| Compound | Space group | Case | Theory | Remark | Result | lab value |
|---|---|---|---|---|---|---|
| C₄Hf₂Pb₂SnZr₄ | P3m1 | - | r2SCAN | - | magnetic moment per atom 0.00 μB/atom | - |
| As₄Ge₂PtSn(114) slab | I4̄2m | - | r²SCAN+rVV10 | - | E_surf 0.53 J m⁻² | - |
| CdCN2 | I-42d | - | r2SCAN | - | ΔH_f 0.04 eV per atom | - |
| MoO₂₄P₆SnTi₂ | R3 | - | r²SCAN+U+rVV10 | - | volumetric mass density 3.22 g/cm³ | - |
| Sc2WO6 | P321 | - | HSE06 | - | calculated band-gap energy 4.62 eV | - |
| F₃₀GeHfMg₄Sn₄ | P1 | - | r2SCAN | - | magnetic moment per atom 0.00 μB/atom | - |
| Al₆CsKN₄O₄ | C222 | - | r²SCAN+rVV10 | - | magnetic moment per atom 0.00 μB/atom | - |
| Mg3Sb2As2O6F6 | Fmm2 | - | r²SCAN+rVV10 | - | magnetic moment per atom 0.00 μB/atom | - |
| Cu₆MnO₃₂PbW₈ | C2 | - | r²SCAN+U | - | G-modulus 35.8 GPa; E-modulus 98.8 GPa | - |
| CsHf₄N₁₀RbZr₄ | Pm | - | r2SCAN | - | magnetic moment per atom 0.00 μB/atom | - |
| SrSnBi2 | P4/mmm | - | r²SCAN+rVV10 | - | atomic volume 30.6 Å3/atom | - |
| AgF₁₂Ga₁₁O₁₂ | C2 | - | HSE06 | - | calculated direct band gap 2.58 eV | - |
| Ni₁₄PtSc₆Si₇ | R3m | - | r2SCAN | - | bulk modulus B 167 GPa | - |
| Al3F11 | C2/m | - | r2SCAN | - | atomic volume 10.8 Å3/atom | - |
| Zr2S | P63/mmc | (0001) surface | r²SCAN+rVV10 | - | E_surf 1.72 J m⁻² | - |
| CuMg₂RhSb₂(100) slab | I4̄2d | - | r²SCAN+rVV10 | - | E_surf 1.29 J m⁻² | - |
| NiCr2O4 | I41/amd | - | r²SCAN+U | the magnetic order is undecided | magnetic moment per atom 0.14 μB/atom | net moment 0.0429 μB/atom |
| Ba₂Cu₂S₅Th | C2/m | - | r2SCAN | - | volumetric mass density 5.49 g/cm³; ΔE vs. competing phases -48 meV per atom; E_coh 5.07 eV per atom | - |
| FeNi₂ | Cmcm | - | r2SCAN | - | highest magnetic moment on any atom 3.06 Bohr magnetons; μ_0M_s 1.50 T; magnitude of the spin polarisation of the Fermi-level density of states 47 %; FM stabilisation energy against the most favourable competing order 48 meV per magnetic atom | FeNi2 (alloy, Fm-3m): saturation moment per atom 1.444 μB (2 K, SQUID) |
| Al₈La₇O₂₄Sr(112̄0) slab | Pm3̄m | - | r2SCAN | - | E_surf 1.62 J m⁻² | - |
| Zn3WO6 | Pa-3 | - | HSE06 | - | calculated direct band gap 4.16 eV; calculated E_gap with SO coupling 4.06 eV | - |
| Li₂O₉Pt₂Ti₂ | P3̄c1 | - | r2SCAN | - | bulk modulus B 123 GPa | - |
| N₁₇O₇SbZr₁₅ | P1 | - | r2SCAN | - | magnetic moment per atom 0.00 μB/atom | - |
| Cu₂IrO₃ | C2/m | - | r2SCAN | - | atomic volume 11.8 Å3/atom | - |